Q: What does r²SCAN give for In$_{3}$Ag (space group I4/mmm, tetragonal) ((001) biaxial strain, ε = +2%)?
A: The density of states within about 0.2 eV of the Fermi energy is 0.393 states/eV per atom and the average Fermi velocity is 13.12 10⁵ m/s.

Task: estimate the r²SCAN result for In5P3Bi2 (space group I-4m2) (on the lattice of In5P3Sb2) (remark: doubtful).
Answer: density of states within about 0.2 eV of the Fermi energy 0.015 states/eV per atom

Q: What does PBEsol give for cubic strontium molybdate(IV) (space group Pm$\bar{3}$m, cubic)?
A: The density of states within about 0.2 eV of the Fermi energy is 0.352 states/eV per atom.

Q: What does PBE give for CrZrCN (space group R3m) (-1.5% biaxial strain in the (0001) plane) (remark: not the ground state)?
A: The density of states within about 0.2 eV of the Fermi energy is 0.582 states/eV per atom, the average Fermi velocity is 2.993 10⁵ m/s, the spin polarization around the Fermi energy is 52.36 % and the highest spin moment of any atom is 2.045 μ_B.

Q: What does rVV10 give for FeTaS2Se2 (space group P-6m2)?
A: The density of states within about 0.2 eV of the Fermi energy is 0.661 states/eV per atom, the spin polarization around the Fermi energy is -13.24 % and the highest spin moment of any atom is 1.610 μ_B.

Q: What does LAK give for InPd (space group P$\bar{6}$m2, hexagonal)?
A: The density of states within about 0.2 eV of the Fermi energy is 0.450 states/eV per atom and the average Fermi velocity is 7.815 10⁵ m/s.

Task: estimate the PBEsol result for NiCo$_{3}$Ru$_{3}$ (space group R3m, rhombohedral).
Answer: density of states within about 0.2 eV of the Fermi energy 1.430 states/eV per atom, spin polarization around the Fermi energy -23.01 % and highest spin moment of any atom 1.432 μ_B

Q: What does rSCAN give for Na$_{2}$Cl$_{3}$ (space group R$\bar{3}$c, rhombohedral)?
A: The density of states within about 0.2 eV of the Fermi energy is 0.722 states/eV per atom.

Task: estimate the PBE result for alpha-VSr$_{2}$O$_{4}$ (space group I4/mmm, tetragonal).
Answer: density of states within about 0.2 eV of the Fermi energy 0.334 states/eV per atom, spin polarization around the Fermi energy 83.19 % and highest spin moment of any atom 0.622 μ_B

Task: estimate the PBEsol result for NiRu (space group R-3m).
Answer: density of states within about 0.2 eV of the Fermi energy 1.445 states/eV per atom and average Fermi velocity 3.190 10⁵ m/s

Q: What does PW91 give for Zn$_{3}$Mn (space group Cmmm, orthorhombic) (remark: not the ground state)?
A: The density of states within about 0.2 eV of the Fermi energy is 0.603 states/eV per atom, the average Fermi velocity is 4.059 10⁵ m/s, the spin polarization around the Fermi energy is -41.95 % and the highest spin moment of any atom is 2.725 μ_B.
In the lab, Zn3Mn (α) shows an ordered moment of 2.5 μB (for Mn, neutron diffraction).

Task: estimate the r²SCAN result for fcc nickel.
Answer: density of states within about 0.2 eV of the Fermi energy 1.264 states/eV per atom, average Fermi velocity 3.461 10⁵ m/s, spin polarization around the Fermi energy -77.62 % and highest spin moment of any atom 0.759 μ_B
As measured, it has an ordered moment of 0.6 μB (for Ni, reduced to saturation at 0 K).

Task: estimate the WC result for AgNaCs$_{2}$F$_{6}$ (space group Fm$\bar{3}$m, cubic).
Answer: density of states within about 0.2 eV of the Fermi energy 0.938 states/eV per atom

Q: What does r2SCAN+rVV10 give for SnPbMg (space group Fmmm, orthorhombic) (keeping the AgPbSn lattice)?
A: The density of states within about 0.2 eV of the Fermi energy is 0.442 states/eV per atom.

Q: What does optB86b-vdW give for rhombohedral lanthanum ferrite (ferromagnetic)?
A: The density of states within about 0.2 eV of the Fermi energy is 0.582 states/eV per atom, the spin polarization around the Fermi energy is -65.30 % and the highest spin moment of any atom is 2.520 μ_B.
When LaFeO3 (orthorhombic perovskite, Pnma) is measured, the ordered moment is 4.6 μB (for Fe).

Q: What does PBE give for ordered Sn$_{0.5}$Ge$_{0.5}$ (space group Pmma, orthorhombic) (remark: doubtful)?
A: The density of states within about 0.2 eV of the Fermi energy is 0.107 states/eV per atom.

Q: What does PBEsol give for Hg$_{3}$Li (space group P6$_{3}$/mmc, hexagonal) ((0001) biaxial strain, ε = +2.4%)?
A: The density of states within about 0.2 eV of the Fermi energy is 0.296 states/eV per atom and the average in-plane stress (tensile positive) is 0.949 GPa.

Task: estimate the r²SCAN result for GeOSe (space group P4/nmm, tetragonal) (keeping the ZrOSe lattice).
Answer: density of states within about 0.2 eV of the Fermi energy 0.415 states/eV per atom, elastic modulus C$_{11}$ 106.2 GPa, elastic modulus C$_{12}$ 98.59 GPa, elastic modulus C$_{13}$ 134.8 GPa, elastic modulus C$_{33}$ 89.78 GPa and elastic modulus C$_{44}$ -41.49 GPa

Task: estimate the revTPSS result for rock-salt TiN (space group Fm-3m) (+5.4% shear strain between [110] and [001]).
Answer: density of states within about 0.2 eV of the Fermi energy 0.411 states/eV per atom, average Fermi velocity 7.133 10⁵ m/s, total energy per atom referenced to zero strain 13.36 meV/atom and shear stress τ 8.389 GPa

Q: What does r²SCAN give for ordered SnS$_{0.2}$Se$_{0.8}$ (space group Immm, orthorhombic) (keeping the Ge$_{5}$SSe$_{4}$ lattice)?
A: The density of states within about 0.2 eV of the Fermi energy is 0.071 states/eV per atom.

Task: estimate the rev-vdW-DF2 result for BiSbTe$_{3}$ (space group R3m, rhombohedral) (pressure: 4 GPa) (remark: doubtful: the k-mesh, or the interpolation on it, may be too coarse).
Answer: density of states within about 0.2 eV of the Fermi energy 0.450 states/eV per atom

Task: estimate the PBE+D3(BJ) result for Al$_{4}$La (space group I4/mmm, tetragonal) (keeping the SrAl$_{4}$ lattice).
Answer: density of states within about 0.2 eV of the Fermi energy 0.516 states/eV per atom

Task: estimate the PBE result for a sheet of TaMoSe4 (+3% uniaxial strain in its plane, at right angles to a shortest lattice vector, other dimensions held).
Answer: density of states within about 0.2 eV of the Fermi energy 0.538 states/eV per atom, total energy per atom referenced to zero strain 9.098 meV/atom and σ$_{2D}$ (uniaxial, tensile positive) 2.784 N/m

Q: What does PBE give for NiMoSi (space group F$\bar{4}$3m, cubic)?
A: The density of states within about 0.2 eV of the Fermi energy is 0.912 states/eV per atom, the average Fermi velocity is 1.978 10⁵ m/s, the spin polarization around the Fermi energy is 25.20 %, the arithmetic mean of the Voigt and Reuss shear moduli is 42.56 GPa, the Hill-averaged Young's modulus is 118.3 GPa and the elastic modulus C$_{11}$ is 228.4 GPa.